DFT results

O4TiV (space group Cmmm, No. 65), (100)-plane biaxial strain: +0.75% / GGA-PBE / net magnetic moment μ 0.2 μ_B/atom
I2MoP2W (space group Pmc21, No. 26), uniaxially strained by +2% along [001] / r2SCAN+D3(BJ) / mean atomic volume 23 Å3/atom
Mn2SeTe (space group P-4m2, No. 115) / GGA-PBE (remark: not the ground state) / mean atomic volume 29 Å3/atom
Ge2Mn2Se3Te (space group Pm, No. 6), uniaxially strained by -2.4% along [100] / LDA / net magnetic moment μ 1.2 μ_B/atom
CoMnNbSc (space group P4mm, No. 99) / PET-OMat-S (machine-learned potential) / heat of formation -0.2 eV per atom
BiGeSbSe4 (space group R3m, No. 160) / LDA (remark: doubtful: the gap is so narrow that the bands may be inverted) / electron effective mass m* 0.13 m₀
CoNiPt2Si4 (space group Pm, No. 6), keeping the Pt2PdNiSi4 lattice / GGA-PBE / average nearest-neighbour interatomic distance 2.387 Å / average of the 10 shortest interatomic distances from the Co site 2.620 Å
cubic barium stannate (space group Pm-3m, No. 221) / optB88-vdW / K0 116 GPa [expt.: bulk modulus = 145.87 GPa (ceramic, 298 K, 95% dense, derived from measured E and G)]
Ba2O6PbZr (space group P4/mmm, No. 123), uniaxially strained by +1.5% along [001] / GLLB-SC / electron effective mass m* 0.26 m₀
AgInO (space group P4/mmm, No. 123) / GGA-PBEsol / heat of formation -0.3 eV per atom
CuKO (space group I4/mmm, No. 139) / PBEsol+U (remark: doubtful) / hole conductivity effective mass (directional harmonic mean) 3.260 m₀
hcp hafnium / LDA / lowest zone-center optical phonon frequency (negative if imaginary) 75.36 cm⁻¹
SrAg4PSb (space group R3m) / GGA-PBE / average DOS within approximately ±0.2 eV of the Fermi level 0.155 states/eV per atom
ErH6KZn (space group P3m1, No. 156) / GGA-PBEsol (remark: not the ground state) / heat of formation -0.2 eV per atom
Ti (titanium) (space group I4/mmm, No. 139) / GFN1-xTB (tight binding) / mean atomic volume 19 Å3/atom [expt.: Ti (P63/mmc): volume = 17.66 Å³/atom (diffraction)]
HgKSb (space group P63/mmc, No. 194) / GGA-PBE / K0 21 GPa
FeMn2Ni (space group P4/mmm, No. 123) / optB88-vdW / heat of formation 0.1 eV per atom
CoTi (space group Pm-3m, No. 221) / GGA-PBEsol / lattice parameter a 2.942 Å / ρ_calc 6.965 g/cm³ / average nearest-neighbour interatomic distance 2.548 Å [expt.: a = 2.986 Å (CsCl type)]
SrAl2HfO6 (space group P4/mmm) / r2SCAN+rVV10 (remark: without LO-TO splitting) / highest optical phonon frequency at Γ 871 cm⁻¹
CSiSn (space group Cm, No. 8) / GGA-PBEsol / calculated bandgap energy 0.0 eV
Ge2Pd3 (space group P-6m2, No. 187) / PET-OMat-S (machine-learned potential) (remark: without LO-TO splitting) / highest optical phonon frequency at Γ 266 cm⁻¹
B6Co21Lu2 (space group Fm-3m, No. 225) / GGA-PBE / net magnetic moment μ 0.7 μ_B/atom
Pb3Y5 (space group P63/mcm, No. 193) / PET-OMAD-S (machine-learned potential) / heat of formation -0.7 eV per atom [expt.: formation enthalpy = -535.2 kJ/mol (direct isoperibol calorimetry)]
Al2InN6Sc3 (space group P-1, No. 2), P-1 site ordering, fraction of unlike pairs = 36% / GGA-PBEsol / heat of formation -1.4 eV per atom